Simulation summary

Compound; Space group; System; measured; Functional; Remark; Result
Rb2TaNiS4; C2/c; (001) surface; -; r2SCAN+rVV10; -; surface energy γ 0.20 J m-2
BiAsS3; Pnma; -; -; r2SCAN; -; theoretical energy band gap 1.16 eV
monoclinic Bi1 Ca1 O3; P21/c; -; -; HSE06; -; theoretical energy band gap 1.76 eV
α-sodium trioxovanadate(V); -; (110) surface plane, another cut; -; r2SCAN+rVV10; -; surface energy γ 0.52 J m-2
tetragonal Ni3 Pt4 Sn1; I4/mmm; (114) surface plane; -; RPBE; -; "RPBE-calculated hydrogen adsorption energy ΔE_H* -0.44 eV; RPBE-calculated sulfur adsorption energy ΔE_S* -1.55 eV; difference in energy of adsorption (H minus S) at the GGA-RPBE level 1.11 eV"
Ag2GaBSe4; I-4; -; -; r2SCAN; -; bulk modulus B 66 GPa
orthorhombic Ca1 Co2 Si3; Cmcm; -; -; r2SCAN+rVV10; -; atomic volume 14.1 Å3/atom
Y2Rh2Si; C2/c; -; -; r2SCAN; -; bulk modulus B 114 GPa
monoclinic Ba7 Mn1 O16 Sr8; C2/m; -; -; r2SCAN0; -; theoretical energy band gap 4.29 eV
calcite-type cadmium(II) carbonate; -; -; -; an optimally tuned hybrid with spin-orbit coupling; -; theoretical energy band gap 6.32 eV
GaVO4; I-4; W on V's site; -; the study of a defect in HSE06 (with r2SCAN's lattice and size correction); -; "donor level below the CBM (HSE06) 1.01 eV; distance of the deepest charge transition level from the closer band edge, calculated with HSE06 1.01 eV"
monoclinic Sc1 Se3 Tl3; P21/m; neutral vacancy on the selenium sublattice (V_Se), Se-rich; -; r2SCAN; -; defect formation enthalpy ΔH_f 2.54 eV
cubic Hf1 In31 Sb32; P-43m; -; -; r2SCAN+rVV10; -; bulk modulus B 46 GPa
monoclinic Ge3 Se4; C2/m; -; -; r2SCAN+rVV10; -; E_form -0.16 eV atom⁻¹
orthorhombic Cd1 Ni2 Sr1; Pmma; (001) surface plane; -; r2SCAN; -; work function Φ 3.15 eV
SrBiO3; P21/c; -; -; the study of doping limits (r2SCAN, against HSE06's band edges); -; "E_C − E_F at the n-type doping limit 0.54 eV; E_pin(p-type) − E_VBM 0.21 eV"
Hf2C; Fd-3m; -; -; r2SCAN; -; "mass density 12.41 g cm⁻³; cohesive energy per atom 7.55 eV atom⁻¹; density of states at the Fermi level 0.309 per eV per atom"
monoclinic Gd2O3; C2/m; (20-1) surface; -; r2SCAN; -; valence band maximum below the vacuum level 6.09 eV
TmSbO4; P-1; -; -; HSE06; 4f levels left out; theoretical minimum direct energy gap 4.40 eV
tetragonal Ge3 Ir1 La1; I4mm; -; band gap 0 eV (a metal, no gap); r2SCAN; -; theoretical energy band gap 0.00 eV
CrAl7; Fm-3m; -; -; r2SCAN; -; "shear modulus μ 49 GPa; elastic modulus (E) 126 GPa"
tetragonal Se2 Sr1 Zn1; P-4m2; -; -; HSE06; -; theoretical minimum direct energy gap 2.37 eV
BaRu3O9; P21/m; -; -; r2SCAN; -; "mass density 5.82 g cm⁻³; E_hull (compound itself excluded from the hull) 89 meV atom⁻¹; cohesive energy per atom 4.92 eV atom⁻¹; density of states at the Fermi level 0.36 per eV per atom"
Y2Si2O7; P21/m; interstitial C; -; r2SCAN, against HSE06's band edges; -; "donor level below the CBM 3.90 eV; E_A − E_V 4.43 eV; trap depth of the deepest defect level, relative to the nearest band edge 3.17 eV"